First-principles data

When SnGe in R-3m is calculated with PET-OMat-S (machine-learned potential), the atomic volume is 30 Å³ per atom.
When Fe3NiN in Pm-3m is calculated with PBE, the electronic density of states at the Fermi level N(E_F) is 1.150 states/eV per atom, the DOS spin polarization near E_F is -36.48 % and the largest local magnetic moment (spin contribution) is 2.170 μB.
When TlAlH4 in I4/mcm (+1.5% biaxial strain in the (001) plane) is calculated with PW91 (remark: doubtful: the gap is so narrow that the bands may be crossed or inverted), the calculated minimum direct band gap is 0.067 eV.
We ran optB88-vdW on WZrS4 in P-6m2 (in the unit cell of WMoS4) (remark: doubtful) and found that its density of states N(E) averaged over approximately E_F ± 0.2 eV is 0.175 states/eV per atom.
When Zr2TiC3 in P-3m1 is calculated with PBE, the density of states N(E) averaged over approximately E_F ± 0.2 eV is 0.153 states/eV per atom, the Drude plasma energy ħω_p averaged over directions is 3.312 eV, the ab-plane unscreened plasma frequency is 3.265 eV, the c-axis Drude plasma frequency is 3.403 eV, the direction-averaged ρλ is 27.66 10⁻¹⁶ Ω m² and the bulk resistivity × MFP, basal plane is 29.04 10⁻¹⁶ Ω m².
When ZrVF6 in Fm-3m is calculated with PBE+U, the largest local magnetic moment (spin contribution) is 2.654 μB.
We ran PBE on RbCuTaN2 in P-4m2 (in the unit cell of RbCuVN2) and found that its mean nearest-neighbour distance is 2.211 Å and its average of the 4 shortest interatomic distances from the Ta site is 2.048 Å.
We ran PBE on Nb4CN3 in Pm-3m and found that its atomic volume is 11 Å³ per atom.
When Ni2GaAl in P4/mmm is calculated with r²SCAN, the density of states N(E) averaged over approximately E_F ± 0.2 eV is 0.413 states/eV per atom and the average v_F is 7.100 10⁵ m/s.
When CoCuAl3 in I4mm ((001) plane strained biaxially by +2%) is calculated with CHGNet 0.3.0 (machine-learned potential), the atomic volume is 13 Å³ per atom.
We ran PET-OMat-S (machine-learned potential) on In3Al3N5P in P3m1 and found that its heat of formation is -0.5 eV atom⁻¹.
We ran BLYP on BePbSeS in Pmm2 (in the unit cell of BeCdSeS) and found that its density of states N(E) averaged over approximately E_F ± 0.2 eV is 0.068 states/eV per atom.
When SnPtS2Se2 in P2/m is calculated with PBE+D3(BJ) (remark: doubtful: the gap is so narrow that the bands may be inverted), the electron band mass is 0.61 m0.
We ran LDA on Ba2YInSe5 in Cmc21 and found that its calculated minimum direct band gap is 1.006 eV. In the lab, Ba2YInSe5 (Cmc21) shows a band gap of 2.31 eV (powder, diffuse reflectance).
We ran PET-OMat-S+D3(BJ) (machine-learned potential) on vacancy-ordered double perovskite Cs2TiCl6 (at a pressure of 4.5 GPa) and found that its atomic volume is 25 Å³ per atom. When Cs2TiCl6 (Fm-3m) at ambient pressure is measured, the volume is 29.64 Å³/atom (diffraction).
We ran PBE on WSi2 in P6/mmm and found that its density of states N(E) averaged over approximately E_F ± 0.2 eV is 0.426 states/eV per atom and its energy per atom referenced to the MoSi2-type structure is 674.8 meV per atom.
When LaLuO3 in P3m1 is calculated with LDA, the lowest Γ-point phonon frequency excluding acoustic modes (imaginary reported as negative) is 104.1 cm-1, the mean clamped-ion dielectric constant is 4.634, the zero-frequency electronic refractive index (directional average) is 2.153 and the refractive index difference n_e − n_o is -0.030.
We ran PBE on Na2MoO4 in Fd-3m (remark: doubtful) and found that its electron band mass is 4.55 m0.
We ran PBE on Mg3ZnO4 in Pm-3m and found that its atomic volume is 10 Å³ per atom.
When CuGaSe2 in I41/amd is calculated with PBEsol, the density of states N(E) averaged over approximately E_F ± 0.2 eV is 0.399 states/eV per atom.
When zinc blende ZnTe ((001) plane strained biaxially by +2.25%, remaining dimensions unchanged) is calculated with HSE06@PBE, the calculated minimum direct band gap is 1.898 eV. Measurements on unstrained ZnTe (sphalerite, F-43m) find a band gap of 2.2 eV.
When NaICl2 in R-3m is calculated with LDA, the mean clamped-ion dielectric constant is 4.092, the zero-frequency electronic refractive index (directional average) is 2.023 and the refractive index difference n_e − n_o is 0.662.
When Ag3SI in R3 is calculated with HSE06@PBE, the calculated minimum direct band gap is 1.713 eV. In the lab, Ag3SI (α, Im-3m) shows an optical gap of 1.47 eV (298 K, quenched, photoacoustic spectroscopy).
When IrAu2CdZn4 in R-3m is calculated with MACE-MPA-0 (machine-learned potential), the heat of formation is -0.1 eV atom⁻¹.
We ran r²SCAN on SnSi5C2 in Cm and found that its density of states N(E) averaged over approximately E_F ± 0.2 eV is 0.052 states/eV per atom.
When NaLi2Sc3N3Cl3 in Cm ((010) plane strained biaxially by +2.4%) is calculated with PET-OMat-S (machine-learned potential), the atomic volume is 16 Å³ per atom.
When AgAlO2 in P3m1 is calculated with PBE+D3(BJ) (remark: doubtful: it includes the strain energy of another functional's geometry), the heat of formation is -1.6 eV atom⁻¹.
We ran PBEsol on baddeleyite-type TiO2 in P21/c ((010) plane strained biaxially by -1.5%, remaining dimensions unchanged) and found that its electron band mass is 1.47 m0. Experiment gives unstrained TiO2 (anatase, I41/amd) an electron mass of 1 m_e (smallest effective mass, slightly oxygen-deficient).
We ran GFN1-xTB (tight binding) on wurtzite BP in P63mc and found that its energy difference ΔE with respect to the zincblende phase is 18.68 meV per atom.
When TaNbO5 in Pm (uniaxial strain ∥ [001]: -2%) is calculated with LDA (remark: doubtful), the lattice parameter b is 3.802 Å, the mean nearest-neighbour distance is 1.890 Å and the smallest first-neighbour distance of oxygen is 1.832 Å.
We ran rev-vdW-DF2 on SnGe3Se4 in Pm (under +1.12% shear between [010] and [001]) and found that its mean nearest-neighbour distance is 2.614 Å, its smallest first-neighbour distance of selenium is 2.562 Å and its longest Se bond length in the first coordination shell is 2.802 Å.
We ran rSCAN on MgZn2O3 in P-3m1 (+4.5% biaxial strain in the (0001) plane) and found that its calculated minimum direct band gap is 2.324 eV. Experiment gives MgZn2O3 (alloy, P63mc) a band gap of 3.99 eV (film, optical transmission).